Simulation summary

Q: What does r²SCAN give for YNi$_4$Sn (Cmmm, No. 65)?
A: The density of states within about 0.4 eV of the Fermi level is 0.766 states/eV per atom.

Q: What does r²SCAN give for Y3AlSb4 (R3m)?
A: The density is 4.212 g/cm³, the mean distance to the nearest neighbour is 2.874 Å, the lattice constant a is 4.682 Å, the lattice constant c is 48.64 Å and the mean distance from the Sb site to its first shell of neighbours is 2.923 Å.

Task: estimate the PBEsol result for Sr2SeH2 (I4/mmm) (remark: doubtful).
Answer: hole mass (harmonic mean over directions) 0.888 m_e

Task: estimate the OFR2 result for TaNb$_3$AsN$_3$ (Pmm2, No. 25).
Answer: volume 12.4 Å³/atom

Q: What does PET-OMat-S (machine-learned potential) give for As2 Ca1 Mn1 Rh1 (F222)?
A: The volume is 17.7 Å³/atom.

Task: estimate the HSE06 result for AgHg2InSeS3 (Cm).
Answer: calculated band gap 0.79 eV

Q: What does LDA give for Li$_6$SbAs (P4/nmm, No. 129) (2/2 SL)?
A: The mean electron mass is 0.40 m_e.

Q: What does PBEsol give for NbZr$_2$Zn$_3$ (P4/mmm, No. 123)?
A: The density of states within about 0.2 eV of the Fermi level is 0.606 states/eV per atom, the Drude plasma energy (mean over directions) is 3.946 eV, the Drude plasma energy (in the basal plane) is 4.386 eV, the resistivity times mean free path, ρλ (mean over directions) is 13.01 10⁻¹⁶ Ω m² and the resistivity times mean free path, ρλ (in the basal plane) is 10.79 10⁻¹⁶ Ω m².

Task: estimate the r²SCAN result for HfFeNiSi$_2$ (I$\bar{4}$m2, No. 119) ([001] axis strained uniaxially by -1.6%).
Answer: mean transverse strain 0.474 %

Q: What does HSE06 give for SrAuCuGe$_2$ (I$\bar{4}$m2, No. 119) (under biaxial strain of +2.25% in the (001) plane, other dimensions fixed)?
A: The lowest optical phonon at the zone centre (negative if imaginary) is 33.22 cm⁻¹.

Q: What does PBEsol give for BaZrV$_2$O$_8$ (P$\bar{3}$m1, No. 164)?
A: The calculated band gap is 2.99 eV.

Q: What does PBEsol give for InSb3P2As2 (Cm) (on the lattice of InGa3P2As2) (remark: without LO-TO splitting)?
A: The top optical phonon is 231 cm-1.

Task: estimate the r²SCAN result for PbB2Se3S (C2).
Answer: energy of formation -0.37 eV/atom

Task: estimate the LDA result for rhombohedral GeTe ([11$\bar{2}$0] axis strained uniaxially by +2%).
Answer: calculated band gap 0.36 eV
In experiments on unstrained GeTe (R3m), the optical gap is 0.8 eV (crystalline, approximate absorption edge, probably Burstein-shifted above the true gap).

Task: estimate the G0W0+BSE result for TlAsF$_6$ (R$\bar{3}$, No. 148) (under biaxial strain of +1.5% in the (11$\bar{2}$0) plane).
Answer: binding energy of the lowest direct exciton 2.588 eV, energy of the lowest bright exciton 7.121 eV and refractive index at 589 nm with excitons 1.577

Task: estimate the HSE06 result for BeO (P42/mnm) (at 2.5 GPa).
Answer: calculated smallest direct gap 9.195 eV
Experiment gives BeO (P63mc) at ambient pressure a band gap of 10.5 eV.

Q: What does SCAN give for Ti$_2$SiGe$_3$ (C2, No. 5)?
A: The density of states within about 0.2 eV of the Fermi level is 0.343 states/eV per atom.

Task: estimate the r²SCAN result for ZnCdGeSe4 (I-4).
Answer: calculated band gap 1.99 eV

Q: What does r²SCAN give for YCuAg (C2/m, No. 12)?
A: The energy of formation is -0.29 eV/atom.

Task: estimate the r²SCAN+D3(BJ)-ATM result for La2ZnTiO6 (R-3).
Answer: static permittivity 61.4
Measurements on La(Zn0.5Ti0.5)O3 (alloy, P21/c) find a static permittivity of 34 (ceramic, at microwave frequency).

Task: estimate the PBEsol on HSE06 bands + spin-orbit coupling result for γ-InSe (R3m, No. 160) (at 1.5 GPa).
Answer: electron mobility at 300 K (mean over directions) 1289 cm²/(V s), electron mobility at 300 K (in the basal plane) 1047 cm²/(V s), electron mobility at 300 K (along c) 1775 cm²/(V s), hole mobility at 300 K (mean over directions) 159.8 cm²/(V s), hole mobility at 300 K (in the basal plane) 47.26 cm²/(V s) and hole mobility at 300 K (along c) 384.8 cm²/(V s)
As measured, InSe (R3m) has an electron mobility of 1390 cm²/(V s) (3.2e+14 carriers per cm³, in the basal plane, 295 K, Hall mobility, Hall effect). As measured, InSe (phase not stated) at ambient pressure has a hole mobility of 5 cm²/(V s).

Task: estimate the MS1 result for Al$_2$PAs (P$\bar{4}$m2, No. 115) (at 2 GPa).
Answer: calculated smallest direct gap 1.922 eV

Task: estimate the PET-OMat-S (machine-learned potential) result for BaZnCd (C2/m, No. 12).
Answer: lowest optical phonon at the zone centre (negative if imaginary) 33.89 cm⁻¹

Task: estimate the SCAN+rVV10 result for Al$_5$NAs$_4$ (Imm2, No. 44).
Answer: energy of formation -0.63 eV/atom

Task: estimate the PBEsol result for Ti$_3$ZnAl$_3$Si$_2$ (P$\bar{6}$2m, No. 189).
Answer: bulk modulus 129 GPa

Task: estimate the MACE-MPA-0 (machine-learned potential) result for GaSc$_2$AlN$_4$ (Cm, No. 8).
Answer: bulk modulus 208 GPa

Task: estimate the r²SCAN result for alpha-PbO2-type GeO$_2$ (Pbcn, No. 60) (strained +5.4% in shear between [001] and [010]).
Answer: energy relative to the unstrained cell 11.57 meV/atom and shear stress 7.486 GPa

Task: estimate the r²SCAN result for Y$_3$Ru$_2$Ni (P4/mmm, No. 123).
Answer: energy of formation -0.36 eV/atom

Task: estimate the HISS result for tetragonal ZnP$_2$ (under biaxial strain of +3% in the (001) plane, other dimensions fixed).
Answer: calculated smallest direct gap 2.459 eV
In experiments on unstrained ZnP2 (P41212), the smallest direct gap is 2.46 eV (optical spectra).

Q: What does PBEsol on HSE06 bands + spin-orbit coupling give for CSi$_7$ (I$\bar{4}$2m, No. 121)?
A: The electron mobility at 300 K (mean over directions) is 1334 cm²/(V s), the electron mobility at 300 K (in the basal plane) is 1907 cm²/(V s), the electron mobility at 300 K (along c) is 185.8 cm²/(V s), the hole mobility at 300 K (mean over directions) is 555.2 cm²/(V s), the hole mobility at 300 K (in the basal plane) is 556.8 cm²/(V s) and the hole mobility at 300 K (along c) is 551.9 cm²/(V s).

Task: estimate the PBEsol result for CuZn$_3$ (I4/mmm, No. 139).
Answer: volume 12.9 Å³/atom

Task: estimate the HSE06 result for InAl2SbAs2 (Immm).
Answer: lowest optical phonon at the zone centre (negative if imaginary) -149.3 cm⁻¹